{"formula": "GeCr2SiSe6", "case": "two-dimensional structure", "xc": "GGA-PBE", "electron affinity [eV]": 4.73}
{"formula": "fluorite CdF2", "sg": "Fm-3m", "case": "(111) surface, 15.8 Å film", "xc": "PET-MAD-S 1.6 (machine-learned potential)", "surface formation energy [J/m^2]": 0.51}
{"formula": "Co2Ni", "sg": "P-3m1", "case": "(0001) surface, 12.0 Å film", "xc": "r²SCAN", "work function φ [eV]": 5.20}
{"formula": "rock-salt lead monosulfide", "case": "(001) slab, 11.7 Å thick film", "xc": "LDA", "average distance from each atom to its closest neighbor [Å]": 2.712, "extent of the slab's atomic coordinates along the surface normal [Å]": 8.649, "smallest interatomic separation [Å]": 2.705}
{"formula": "Mg2Zn2S3Se", "sg": "P3m1, no. 156", "xc": "GGA-PBEsol", "cell length a [Å]": 3.939, "unit cell dimension c [Å]": 12.90}
{"formula": "W4MoS10", "sg": "Cm, no. 8", "case": "neutral Mo_S center (site 2 of 10), 30 atoms per supercell, pure elements as reference", "xc": "rVV10", "energy of formation [eV]": 5.00}
{"formula": "SnGe2SeTe2", "sg": "P3m1, no. 156", "case": "(010) slab, 8.5 Å thick film", "xc": "GGA-PBE", "ionisation energy [eV]": 4.72}
{"formula": "Ga2Al2GeO8", "sg": "C2/m, no. 12", "case": "(001) slab, 22.9 Å thick film", "xc": "MACE-MPA-0 (machine-learned potential)", "surface formation energy [J/m^2]": 1.15}
{"formula": "CuPt-ordered GaAlAs2", "case": "(11-20) slab, 8.0 Å thick film", "xc": "LDA", "remark": "doubtful: it includes the strain energy of another functional's geometry", "surface formation energy [J/m^2]": 0.87}
{"formula": "HfZrO4 (hafnium zirconate)", "sg": "Pc, no. 7", "case": "neutral V_O center (site 4 of 4), 24-atom supercell", "xc": "GGA-PBEsol", "average outward relaxation of the first-neighbor shell around the defect [Å]": -0.002, "maximum host-atom displacement [Å]": 0.073}
{"formula": "AgBr (silver monobromide)", "sg": "F-43m, no. 216", "xc": "GFN1-xTB (tight binding)", "V/N [Å³/atom]": 31.6, "experimental value": "AgBr (Fm-3m): volume = 24.07 Å³/atom (diffraction)"}
{"formula": "CdHgTe2", "sg": "P3m1, no. 156", "case": "(11-20) slab, 9.2 Å thick film", "xc": "B3LYP+D4", "calculated energy gap [eV]": 2.17}
{"formula": "GaAlO3", "sg": "Pmn2_1, no. 31", "case": "(100) slab, 6.1 Å thick film", "xc": "HSEsol", "remark": "doubtful: the cells may differ in a second way, such as a distortion that only some of them made, so their differences needn't come from the stated change", "calculated energy gap [eV]": 4.54, "experimental value": "GaAlO3 (alloy, R-3c): band gap = 6.45 eV (film, XPS energy-loss onset)"}
{"formula": "BeGeAsP", "sg": "Pm, no. 6", "case": "neutral Ge_i center, 32-atom supercell", "xc": "GGA-PBE", "DOS near EF (about ±0.4 eV) [states/eV per atom]": 0.171}
{"formula": "Ga2TeSe", "sg": "R3m, no. 160", "case": "two-dimensional structure, 1L", "xc": "PET-OMAD-S+D3(BJ) (machine-learned potential)", "formation energy [eV/atom]": -0.26}
{"formula": "CoNiGeSi", "sg": "Pmc21", "case": "(010) surface, 17.5 Å film", "xc": "LDA", "work function φ [eV]": 4.35}
{"formula": "In3P2Sb", "sg": "P3m1, no. 156", "case": "S_Sb center, substitution level 1/4", "xc": "PET-OMat-S (machine-learned potential)", "substitution energy E_sub [eV]": -0.95}
{"formula": "Rb2KNaS6", "sg": "Cm, no. 8", "xc": "GGA-PBEsol", "mean separation ⟨d⟩ between potassium and its 9 closest neighbors [Å]": 3.297, "mean separation ⟨d⟩ between sodium and its 9 closest neighbors [Å]": 3.264}
{"formula": "Ag2CO3", "sg": "P21/m", "case": "(001) surface, 5.0 Å film", "xc": "GGA-PBE", "electron affinity [eV]": 4.31}
{"formula": "Ge3Si3N8", "sg": "R-3m, no. 166", "case": "neutral V_N center (next to 3 Ge and 1 Si), 28 atoms per supercell, pure elements as reference", "xc": "BLYP", "energy of formation [eV]": 2.94}
{"formula": "SnS2 (stannic sulfide)", "sg": "Fd-3m, no. 227", "case": "neutral V_Sn center, 48-atom supercell", "xc": "GGA-PBE", "net spin magnetisation per cell [μ_B]": 2, "maximum local spin moment [μ_B]": 0.434}
{"formula": "NiCu2Al4", "sg": "R3m, no. 160", "xc": "MACE-MPA-0 (machine-learned potential)", "remark": "without LO-TO splitting", "maximum zone-center phonon frequency (no LO-TO splitting) [cm-1]": 324}
{"formula": "Cd (elemental cadmium)", "sg": "Cmcm, no. 63", "xc": "GGA-PBEsol", "V/N [Å³/atom]": 21.0, "experimental value": "Cd (P63/mmc): volume = 21.59 Å³/atom (diffraction)"}
{"formula": "rutile magnesium difluoride", "sg": "P4_2/mnm, no. 136", "case": "(100) slab, 7.0 Å thick film", "xc": "GGA-PBE", "average distance from each atom to its closest neighbor [Å]": 1.956, "extent of the slab's atomic coordinates along the surface normal [Å]": 6.672, "smallest interatomic separation [Å]": 1.919}
{"formula": "chalcopyrite CGSe", "sg": "I-42d, no. 122", "case": "(110) slab, 7.9 Å thick film", "xc": "LDA", "ionisation energy [eV]": 5.34}
{"formula": "ZrCrRu2", "sg": "P4/mmm, no. 123", "xc": "RPBE", "DOS near EF (about ±0.2 eV) [states/eV per atom]": 1.045, "avg. Fermi velocity vF [10⁵ m/s]": 2.496, "spin polarisation near the Fermi level [%]": 72.31, "maximum local spin moment [μ_B]": 2.498}
{"formula": "B2 ruthenium monoaluminide", "xc": "LDA", "V/N [Å³/atom]": 12.9, "experimental value": "volume = 13.39 Å³/atom (diffraction)"}
{"formula": "GeC5", "sg": "P3m1, no. 156", "case": "(11-20) slab, 4.1 Å thick film", "xc": "r²SCAN", "average distance from each atom to its closest neighbor [Å]": 1.526, "extent of the slab's atomic coordinates along the surface normal [Å]": 3.269, "smallest interatomic separation [Å]": 1.390}
{"formula": "Bi2InSbTe4Se2", "sg": "Cm, no. 8", "xc": "PET-OMat-S+D3(BJ) (machine-learned potential)", "polycrystalline shear modulus in the Voigt-Reuss-Hill approximation [GPa]": 17.01, "polycrystalline Young's modulus (Hill) [GPa]": 44.14, "highest zone-center phonon frequency of the computed cell [cm-1]": 168.6, "mixing energy relative to Bi2InSbTe6 and Bi2InSbSe6 in the Cm structure [meV/atom]": 3.796, "Voigt-Reuss-Hill Poisson ratio ν_VRH": 0.297, "polycrystalline P-wave velocity [km s⁻¹]": 2.858}
{"formula": "Mo4Se4Te3S", "case": "two-dimensional structure", "xc": "GGA-PBE", "formation energy [eV/atom]": -0.48}
{"formula": "TiTaC2", "sg": "Pmmn, no. 59", "case": "Hf_Ti center, substitution level 1/8", "xc": "PET-OMat-S (machine-learned potential)", "substitution energy E_sub [eV]": 0.01}
{"formula": "MoPt", "sg": "Pmma, no. 51", "case": "(001) slab, 14.7 Å thick film", "xc": "GGA-PBE", "remark": "doubtful: it includes the strain energy of another functional's geometry", "surface formation energy [J/m^2]": 2.16}